Within r2SCAN, Ba1 Pd1 Sn3 (I4mm) is found to have a net magnetic moment μ of 0.00 μB per atom.
Within r²SCAN+rVV10, Ac3 B2 La3 N7 (Cm) is found to have a ΔEf of -1.51 eV atom⁻¹.
KSeO2F (Pc) was studied in r²SCANh, where its ΔEf equals -1.61 eV atom⁻¹.
Within r²SCAN+rVV10, Ag1 Se2 Y1 (P-42_1m) is found to have a ΔEf of -1.43 eV atom⁻¹.
Within r²SCAN+rVV10, B2 Mg1 O2 Ti2 (R-3m) is found to have an integrated solar absorptance A_sol of an optically flat surface of 52 %, a Q_LSP (−ε′/ε″) at 633 nm of 0.00, an optical reflectance for 633 nm light of 37 % and a reflectance difference between polarizations at 633 nm of 10 points.
Within r²SCAN+rVV10, LuScW2N6 (R3) is found to have an εs of 61.6.
Within HSE06, Tl2SrI4 (I4/mmm) is found to have a calculated VBM–CBM gap of 2.76 eV.
Ca3 P3 Pd2 Pt1 (P-62m) was studied in r2SCAN, where its smallest principal plasma frequency ħω_p equals 2.42 eV, its integrated solar absorptance A_sol of an optically flat surface equals 47 %, its Q_LSP (−ε′/ε″) at 800 nm equals 0.45, its optical reflectance for 800 nm light equals 49 %, its daylight transmittance at a film thickness of 10 nm equals 56 % and its reflectance difference between polarizations at 800 nm equals 44 points.
Within r2SCAN, Cu1 S1 (F-43m) is found to have an atomic volume of 17.3 Å3/atom. Measurements on Cu1 S1 (P63/mmc) find a volume of 17.04 Å³/atom (diffraction).
Within r²SCAN+rVV10, Ag2 As1 O6 V1 (P-1) is found to have an atomic volume of 12.7 Å3/atom.
CaPb2Br6 (P312) was studied in rev-vdW-DF2, where its net magnetic moment μ equals 0.00 μB per atom.
Cu3 Na1 Te2 (C2/m) was studied in r2SCAN, where its optical permittivity ε_opt equals 9.28, its min ω_opt(Γ) equals 29 cm^-1 and its highest Γ-point phonon frequency including LO–TO splitting equals 214 cm^-1.